DFT results

Formula  Symmetry  Case  experiment  Method  Intrinsic resistivity at 300 K [μΩ·cm]
LaCu2Al intermetallic  P6_3/mmc, no. 194  -  -  r2SCAN  46
OsB2  P63/mmc  -  OsB2 (orthorhombic, Pmmn): resistivity 36 μΩ cm (ceramic, 300 K, four-probe ac resistivity)  r2SCAN  48
CaAu2Ge2 (calcium gold germanide)  I4/mmm, no. 139  on the lattice of CaPd2Ge2  -  r2SCAN  16
Sc3GaO (scandium gallium oxide)  Pmmm, no. 47  -  -  PBEsol  30
Nb2AlN (niobium aluminum nitride)  R-3m, no. 166  -  -  PBEsol  77
TaW5  P-3m1  -  -  PBEsol  4
Sc2NbSi2 (scandium niobium silicide)  P4/mbm, no. 127  -  -  PBEsol  33
PtAg3 intermetallic  P6_3/mmc, no. 194  -  -  PBEsol  3
TaMo7 intermetallic  I4/mmm, no. 139  -  -  PBEsol  5
YSc3Zn4 intermetallic  P4/mmm, no. 123  -  -  PBEsol  47
Sr4MgAg  P4/mmm  on the lattice of Ca4MgAg  -  PBEsol  29
Sr2Pt2In intermetallic  Immm, no. 71  -  -  r2SCAN  28
CaAl2SiSn  P3m1, no. 156  on the lattice of SrAl2SiSn  -  PBEsol  68
Zr2CoAl8  P4/mmm  -  -  r2SCAN  15
TaNb2W2V intermetallic  Cmmm, no. 65  -  -  PBEsol  12
YAu intermetallic  Cmcm, no. 63  -  -  r2SCAN  30